First-principles data

compound; symmetry; system; theory; remark; result; experimental value
iridium(IV) sulfide; #136; -; rev-vdW-DF2; -; electronic density of states near the Fermi level (within about 0.2 eV) 0.933 states/eV per atom; -
copper indium telluride; #31; -; r2SCAN+D3(BJ); -; atomic volume 29.9 A^3/atom; CuInTe2 (I-42d): volume 29.33 Å³/atom (diffraction)
Na4HgP2; R-3m; -; GAM; -; heat of formation -0.13 eV per atom; -
Cd2 Rb2 Sn1 Te4; #12; -; GGA-PBEsol; -; "lowest optical-branch frequency at the BZ center (negative for an imaginary mode) 34.84 cm^-1; one-third of the trace of the high-frequency dielectric tensor 8.314; long-wavelength refractive index n_∞ averaged over polarisation directions 2.884"; -
NiCo2Sn2; P-6m2; -; HSE; "not the ground state; doubtful: the run may have ended in a false, metastable or unconverged electronic or spin state"; lowest optical-branch frequency at the BZ center (negative for an imaginary mode) -225.0 cm^-1; -
Si1 Sn1; #166; -; LDA; -; "electronic density of states near the Fermi level (within about 0.2 eV) 0.228 states/eV per atom; mean carrier speed at the Fermi energy 4.619 10⁵ m/s"; -
monoclinic gallium(III) oxide; -; +1% uniaxial strain along [010]; PET-MAD-S 1.6 (machine-learned potential); -; "E_strained − E_unstrained 0.819 meV atom⁻¹; longitudinal stress in uniaxial tension (+) or compression (−) 2.552 GPa"; -
GdTi2Mn3; P4/mmm; -; GGA-PBEsol; "not the ground state; without LO-TO splitting"; highest Γ-point phonon frequency 244 cm^-1; -